First-principles data

Within HSE06, triple perovskite barium nickel niobate (-1.5% [11-20] uniaxial strain) is found to have a magnetic moment of 0.13 μB per atom. As measured, unstrained Ba3NiNb2O9 (P-3m1) has a saturation moment per atom of 0.1467 μB (polycrystal, in a saturating field, 1.4 K, high-field DC magnetization).
Within LDA, FeRh$_{4}$AuGa$_{2}$ [P4/mmm] is found to have a magnetic moment of 0.49 μB per atom.
Within PBEsol, MoAu$_{4}$ [C2/m] (-1% equibiaxial strain in (010)) is found to have a magnetic moment of 0.00 μB per atom.
Within PBEsol, MnCr$_{3}$Co [I4mm] is found to have a magnetic moment of 0.48 μB per atom.
Mn$_{3}$Pt$_{7}$ [C2/m] (-3% [010] uniaxial strain) was studied in r2SCAN, where its magnetic moment equals 1.36 μB per atom.
Within r2SCAN, FePd4Au [Pmmm] (spins parallel) is found to have a magnetic moment of 0.72 μB per atom.
Within LDA, FeIr$_{3}$ [Pm-3m] (-0.8% [001] uniaxial strain) is found to have a magnetic moment of 0.00 μB per atom.
Sc$_{6}$MnGeN [F-43m] was studied in PBEsol+SOC, where its magnetic moment equals 0.34 μB per atom.
Within optB88-vdW, La$_{2}$Ru$_{3}$CoZn$_{4}$ [P-4m2] (remark: doubtful) is found to have a magnetic moment of 0.10 μB per atom.
WMnSe$_{4}$ [C2/m] was studied in HSE06, where its magnetic moment equals 0.47 μB per atom.
Within r2SCAN, Nb3Co8Pt [P3m1] (at 3 GPa) is found to have a magnetic moment of 1.10 μB per atom.
Within HSE06+D3(BJ), C14H8CuN6O2 [P-1] (at 3 GPa) is found to have a magnetic moment of 0.03 μB per atom.
Within MS-PBEl, dibarium ferrite (Ba$_{2}$Fe$_{2}$O$_{5}$) [P4/mmm] (parallel (FM) spin order) is found to have a magnetic moment of 0.92 μB per atom.
Fe$_{7}$Ni [Pmmm] was studied in PBEsol, where its magnetic moment equals 2.14 μB per atom.
NiCu [Pm-3m] was studied in LDA, where its magnetic moment equals 0.05 μB per atom.
Ru$_{13}$Sn$_{3}$ [Pm-3m] was studied in AM05, where its magnetic moment equals 0.40 μB per atom.
Within HISS, Co4NiCu5 [P3m1] is found to have a magnetic moment of 0.87 μB per atom.
Within r2SCAN+SOC, Ti$_{3}$Cr$_{2}$C$_{2}$N$_{3}$ [I4mm] is found to have a magnetic moment of 0.51 μB per atom.
Ba$_{2}$NiO$_{2}$F$_{2}$ [I4/mmm] was studied in r2SCAN+SOC, where its magnetic moment equals 0.17 μB per atom.
Co<sub>2</sub>Mn<sub>2</sub>Y [I4/mmm] was studied in TM (remark: not the ground state), where its magnetic moment equals 1.07 μB per atom.
ScWFe [Imma] was studied in r2SCAN, where its magnetic moment equals 0.28 μB per atom.
CoNiSi [P6$_{3}$/mmc] (keeping the CoPdSi lattice) was studied in r2SCAN, where its magnetic moment equals 0.39 μB per atom.
orthorhombic MnCoSi (-2% [010] uniaxial strain) was studied in r2SCAN, where its magnetic moment equals 1.30 μB per atom.
WCoPt2 [I4/mmm] (spins alternating (101) planes) was studied in r2SCAN, where its magnetic moment equals 0.00 μB per atom.
Mn$_{2}$Ga$_{5}$ [P4/mbm] (-4.5% equibiaxial strain in (001)) was studied in HSE06, where its magnetic moment equals 0.86 μB per atom. In experiments on unstrained Mn2Ga5 (P4/mbm), the saturation moment per atom is 0.3871 μB (magnetisation measurement).
Within LDA, FeGaAl [Pmmm] is found to have a magnetic moment of 0.00 μB per atom.
MnBPb [P2$_{1}$/m] was studied in r2SCAN+rVV10, where its magnetic moment equals 1.24 μB per atom.
HfNi7 [P-6m2] (+3.6% shear strain between [1-100] and [0001]) was studied in vdW-DF2, where its magnetic moment equals 0.09 μB per atom.
Within r2SCAN, LiAg$_{2}$NiO$_{3}$ [P1] is found to have a magnetic moment of 0.14 μB per atom.
Hf$_{2}$VTe$_{6}$ [C2/m] was studied in r2SCAN+D3(BJ), where its magnetic moment equals 0.19 μB per atom.
KDyTe2 [R-3m] was studied in r2SCAN, where its magnetic moment equals 1.23 μB per atom.
Within r2SCAN, IrPtCo6Si4 [Pm] (+1% biaxial strain in the (001) plane, other dimensions held) is found to have a magnetic moment of 0.40 μB per atom.